Simulation summary

crystal & symmetry & system & theory & remark & result & expt. \\
\hline
zinc molybdenum oxide & Cmcm & - & WC & doubtful & CBM effective mass 3.42 m_e & - \\
NaAg$_{3}$TiTe$_{4}$ & P$\bar{4}$3m & - & SevenNet-l3i5 (machine-learned potential) & - & bulk elastic modulus 28 GPa & - \\
GaNi$_{2}$Al & Fm$\bar{3}$m & - & PET-OMat-S (machine-learned potential) & - & heat of formation -0.5 eV per atom & - \\
SrCdTi$_{2}$N$_{4}$ & P4mm & - & HSE06 & - & atomic volume 14 Å3/atom & - \\
AgScS$_{2}$ & P3m1 & - & HSE06 & - & atomic volume 21 Å3/atom & - \\
K4TlInCl6 & C2/m & +1% biaxial strain in the (010) plane & r2SCAN & - & strain energy 0.622 meV/atom; average in-plane stress (σ$_{xx}$ + σ$_{yy}$)/2 (tensile > 0) 0.309 GPa & - \\
C7H6N4S & P-1 & - & DD-RSH-CAM & - & calculated band-gap energy 4.4 eV & - \\
iridium dinitride & P2$_{1}$/c & - & r2SCAN & - & atomic volume 9 Å3/atom & - \\
Ni$_{7}$Mg & Fm$\bar{3}$m & biaxially strained by -0.5% in the (001) plane & PBEsol & - & theoretical density 8.323 g cm⁻³; average nearest-neighbor distance 2.476 Å; shortest bond length from Ni to its first coordination sphere 2.476 Å; first-shell Ni bond distance (max.) 2.490 Å; strain perpendicular to the (001) plane 0.614 % & - \\
Zr$_{2}$Au$_{4}$Cd$_{3}$ & P$\bar{3}$m1 & - & HSEsol & - & DOS near E$_{F}$ (about ±0.2 eV) 0.322 states/eV per atom & - \\
AgTaO3 & Pm-3m & - & BLYP & - & atomic volume 13 Å3/atom & AgTaO3 (R3c): volume 12.10 Å³/atom (diffraction) \\
LiVC2O6 & R-3 & - & r2SCAN & - & max. atomic spin moment m$_{s}$ 1.688 μB & - \\